Simulation summary

v2-sregTM predicts that tetragonal ScZr<sub>9</sub>Al<sub>2</sub> [P4/mmm] has an electronic DOS in a window of about ±0.4 eV centered on the Fermi energy of 1.108 states/eV per atom.

DFT (PBEsol) gives a neutral Xe interstitial in PtRh2S4 [I41/amd] (28-atom cell) an electronic DOS in a window of about ±0.4 eV centered on the Fermi energy of 0.419 states/eV per atom.

hybrid DFT (HSE06) gives tetragonal Zr<sub>3</sub>Pd<sub>2</sub>Zn [P4mm] an electronic DOS in a window of about ±0.4 eV centered on the Fermi energy of 0.629 states/eV per atom.

DFT (PBEsol) gives a neutral silver antisite on the tellurium site (next to 4 Ni) in tetragonal AgNi<sub>5</sub>Te<sub>8</sub> [I-4m2] (28-atom cell) an electronic DOS in a window of about ±0.4 eV centered on the Fermi energy of 0.570 states/eV per atom.

DFT (r2SCAN) gives a tin substitutional on silicon in A15 Mo<sub>3</sub>Si [Pm-3n] (1 in 8) an electronic DOS in a window of about ±0.4 eV centered on the Fermi energy of 0.472 states/eV per atom.

r²SCAN+rVV10 gives hexagonal Ca<sub>2</sub>La<sub>3</sub>Sn<sub>3</sub> [P6<sub>3</sub>/mcm] an electronic DOS in a window of about ±0.4 eV centered on the Fermi energy of 0.466 states/eV per atom.

MS1 gives trigonal Sn<sub>2</sub>Pt<sub>3</sub>S<sub>2</sub>Se<sub>8</sub> [P3m1] an electronic DOS in a window of about ±0.4 eV centered on the Fermi energy of 0.106 states/eV per atom.

DFT (r2SCAN) predicts that Ru substituting for Ti (site 2 of 2) in γ-Ti3O5 [C2/c] (1 in 12) has an electronic DOS in a window of about ±0.4 eV centered on the Fermi energy of 0.445 states/eV per atom, a spin polarisation near the Fermi level of 69.57 %, a net spin magnetization integrated over the cell of 5.99 μB and a maximum local spin moment of 0.510 μB.

MS-B86bl gives monoclinic Hf<sub>3</sub>Zr<sub>3</sub>B<sub>3</sub>N<sub>2</sub> [Cm] an electronic DOS in a window of about ±0.4 eV centered on the Fermi energy of 0.387 states/eV per atom.

DFT (r2SCAN) gives S substituting for Te (site 1 of 3) in Sc4SiTe3 [P2/c] (1 in 12) an electronic DOS in a window of about ±0.4 eV centered on the Fermi energy of 0.453 states/eV per atom.

DFT (r2SCAN) predicts that Pb substituting for Ag (16-fold site) in Au7Ag6 [R-3m] (1 in 24) has an electronic DOS in a window of about ±0.4 eV centered on the Fermi energy of 0.260 states/eV per atom.

DFT (PBEsol) predicts that As substituting for Te in Ti2Te3 [R-3] (1 in 18) has an electronic DOS in a window of about ±0.4 eV centered on the Fermi energy of 0.692 states/eV per atom.

r²SCAN+SOC predicts that a gold substitutional on palladium in tetragonal BaPd<sub>2</sub>P [I4<sub>1</sub>/amd] (1 in 16) has an electronic DOS in a window of about ±0.4 eV centered on the Fermi energy of 0.308 states/eV per atom.

r²SCAN+rVV10 gives Al substituting for As in Pt5ZnAs [P4/mmm] (1 in 4) an electronic DOS in a window of about ±0.4 eV centered on the Fermi energy of 0.525 states/eV per atom.

MGGAC gives hexagonal HfMnPd<sub>6</sub> [P6<sub>3</sub>/mmc] an electronic DOS in a window of about ±0.4 eV centered on the Fermi energy of 0.622 states/eV per atom, a spin polarisation near the Fermi level of 1.50 % and a maximum local spin moment of 4.177 μB.

DFT (r2SCAN) gives a neutral vacancy on the niobium sublattice (14-fold site) in tetragonal Ta<sub>4</sub>Nb<sub>3</sub>V [P4/mmm] (32-atom cell) an electronic DOS in a window of about ±0.4 eV centered on the Fermi energy of 1.336 states/eV per atom.

DFT (PBEsol) predicts that a magnesium substitutional on gold in tetragonal TiAu<sub>2</sub> [I4/mmm] (1 in 18) has an electronic DOS in a window of about ±0.4 eV centered on the Fermi energy of 0.780 states/eV per atom, a spin polarisation near the Fermi level of 22.95 %, a net spin magnetization integrated over the cell of 3.56 μB and a maximum local spin moment of 0.359 μB.

LAK predicts that CrTiHfN3 [P3m1] (remark: not the ground state) has an electronic DOS in a window of about ±0.4 eV centered on the Fermi energy of 0.311 states/eV per atom, a spin polarisation near the Fermi level of -7.62 % and a maximum local spin moment of 2.617 μB.

r²SCAN+rVV10 predicts that a neutral gallium antisite on the nickel site (site 1 of 3) in tetragonal Y<sub>2</sub>Ni<sub>4</sub>Ga<sub>3</sub>Si [P-4m2] (30-atom cell) has an electronic DOS in a window of about ±0.4 eV centered on the Fermi energy of 0.537 states/eV per atom.

AM05 predicts that orthorhombic ordered Hf<sub>0.5</sub>Ti<sub>0.5</sub>Ag [Cmm2] has an electronic DOS in a window of about ±0.4 eV centered on the Fermi energy of 0.590 states/eV per atom.

HISS predicts that C substituting for B in hR24-WB3 [R-3m] (1 in 24) has an electronic DOS in a window of about ±0.4 eV centered on the Fermi energy of 0.093 states/eV per atom.

optB88-vdW predicts that an arsenic substitutional on silicon (6-fold site) in hexagonal TaMoSi [P-62m] (1 in 9) has an electronic DOS in a window of about ±0.4 eV centered on the Fermi energy of 0.341 states/eV per atom.

When FeSn2 (I4/mcm) is measured, the ordered moment is 1.7 μB (for Fe, at 5 K). r²SCAN+rVV10 predicts that orthorhombic FeSn<sub>2</sub> [Fmmm] has an electronic DOS in a window of about ±0.4 eV centered on the Fermi energy of 0.402 states/eV per atom and a maximum local spin moment of 2.516 μB.

optB88-vdW predicts that a palladium substitutional on rhodium in orthorhombic La<sub>2</sub>RhZn<sub>3</sub> [Pmm2] (1 in 4) has an electronic DOS in a window of about ±0.4 eV centered on the Fermi energy of 0.745 states/eV per atom.

rev-vdW-DF2 gives an antimony substitutional on tin in trigonal SnPtSe<sub>4</sub> [P-3m1] (1 in 4) an electronic DOS in a window of about ±0.4 eV centered on the Fermi energy of 0.271 states/eV per atom.

hybrid DFT (HSE06) gives Y3Pt2Ni [P4/mmm] an electronic DOS in a window of about ±0.4 eV centered on the Fermi energy of 0.470 states/eV per atom, a G<sub>H</sub> of 43.15 GPa, an E<sub>VRH</sub> of 113.8 GPa, a c<sub>11</sub> of 175.8 GPa, a c<sub>12</sub> of 66.33 GPa and a c<sub>13</sub> of 69.30 GPa.

hybrid DFT (HSE06) gives an arsenic substitutional on nitrogen in theta-TaN [P-6m2] (1 in 18) an electronic DOS in a window of about ±0.4 eV centered on the Fermi energy of 0.030 states/eV per atom.

DFT (PBEsol) gives a neutral zirconium antisite on the cobalt site in tetragonal Zr<sub>3</sub>Co<sub>2</sub>Au [P4/mmm] (24-atom cell) an electronic DOS in a window of about ±0.4 eV centered on the Fermi energy of 1.063 states/eV per atom, a net spin magnetization integrated over the cell of 0.052 μB, a maximum local spin moment of 0.022 μB and a spin polarisation near the Fermi level of -0.02 %.

hybrid DFT (HSE06) gives Mo substituting for Sn in alpha-SnO [P4/nmm] (1 in 16) an electronic DOS in a window of about ±0.4 eV centered on the Fermi energy of 0.035 states/eV per atom, a spin polarisation near the Fermi level of 70.80 % and a net spin magnetization integrated over the cell of 3.998 μB.

DFT (PBEsol) predicts that Si substituting for Al (next to 6 Al, 2 Mo, 2 Rh and 2 W) in WMoRhAl5 [P4/mmm] (1 in 20) has an electronic DOS in a window of about ±0.4 eV centered on the Fermi energy of 0.671 states/eV per atom.

LAK gives tetragonal NiZnGa [P4<sub>2</sub>/mmc] an electronic DOS in a window of about ±0.4 eV centered on the Fermi energy of 0.364 states/eV per atom.

mBEEF predicts that F substituting for O in La4O [Pm-3m] (12.5% F) (remark: doubtful) has an electronic DOS in a window of about ±0.4 eV centered on the Fermi energy of 1.052 states/eV per atom.